First-principles data

At the DFT (r2SCAN) level, YIr (Pnma) shows a formation energy per atom of -0.79 eV/atom. In the lab, YIr (Pm-3m) shows a formation enthalpy of -132 kJ/mol (powder, direct synthesis calorimetry at 1473 K).
According to DFT (r2SCAN), LiAlF4 (lithium tetrafluoroaluminate) (Cmc2_1) has a formation energy per atom of -3.60 eV/atom.
According to DFT (PBE), LiNiN (P-6m2) has a formation energy per atom of -0.06 eV/atom.
According to DFT (r2SCAN), Sr2TiNbO6 (I4/m) has a formation energy per atom of -3.29 eV/atom.
According to DFT (r2SCAN), NaLuTi2O6 (Pmn2_1) has a formation energy per atom of -3.30 eV/atom.
At the hybrid DFT (HSE06) level, Rb2Li2GeO4 (P-1) shows a formation energy per atom of -1.86 eV/atom.
At the vdW-DF3-opt2 level, KNaAu2Te2 (Ibam) shows a formation energy per atom of -0.53 eV/atom.
At the vdW-DF3-opt2 level, SnS (Ama2) shows a formation energy per atom of -0.53 eV/atom. As measured, SnS (Pnma) has a formation enthalpy of -100 kJ/mol (298 K).
According to hybrid DFT (HSE06), Na2CdZnP2 (P2_1/m) has a formation energy per atom of -0.43 eV/atom.
At the DFT (r2SCAN) level, MoBe3B2 (P6/mmm) shows a formation energy per atom of -0.04 eV/atom.
According to DFT (r2SCAN), Lu2Au3Hg (P4mm) has a formation energy per atom of -0.79 eV/atom.
At the vdW-DF3-opt2 level, Cl2O (I41/amd) shows a formation energy per atom of 0.03 eV/atom.